Calculated properties

At the r2SCAN level, HfTiC2 (I41/amd) shows a D(E) averaged from about 0.2 eV below to about 0.2 eV above EF of 0.124 states/eV per atom, a GH of 185.9 GPa, an isotropic Young's modulus in the Voigt–Reuss–Hill (VRH) scheme of 446.5 GPa, an elastic modulus C11 of 508.0 GPa, an elastic modulus C12 of 114.2 GPa and an elastic modulus C13 of 120.6 GPa. According to PBEsol, calcium carbodiimide (CaCN2) (R-3m) has a volume of 14.3 Å³/atom. Measurements on it find a volume of 14.54 Å³/atom (diffraction). At the r2SCAN level, hcp zinc metal (+3% biaxial strain in the (11-20) plane) shows a D(E) averaged from about 0.2 eV below to about 0.2 eV above EF of 0.196 states/eV per atom, an average vF of 14.54 10⁵ m/s, a polarization-averaged intraband plasma energy of 8.924 eV, a ρ0λ averaged over transport directions of 9.905 10⁻¹⁶ Ω m², an energy difference ΔE with respect to the unstrained lattice of 14.68 meV per atom and a ⟨σ∥⟩ (tension positive) of 5.068 GPa. Measurements on unstrained Zn (P63/mmc) find a plasma energy of 10 eV. According to PBEsol, C4 Nb2 Ta1 V1 (I-4m2) has a volume of 10.5 Å³/atom. According to PET-OMat-S (machine-learned potential), Al2 Ga1 P2 Sb1 (P3m1) (+1% uniaxial strain along [0001]) has a volume of 23.7 Å³/atom. According to PBEsol, ZrIr3 (Pm-3m) (on the lattice of TaIr3) has a calculated energy band gap of 0.00 eV. At the TPSS level, zinc-blende aluminum monophosphide (F-43m) (-1.5% biaxial strain in the (001) plane) shows a hole effective mass (harmonic mean over directions) of 0.366 m0, an energy difference ΔE with respect to the unstrained lattice of 3.952 meV per atom and a ⟨σ∥⟩ (tension positive) of -2.016 GPa. At the r2SCAN level, N2 Ti1 W1 (P-6m2) shows a volume of 9.9 Å³/atom.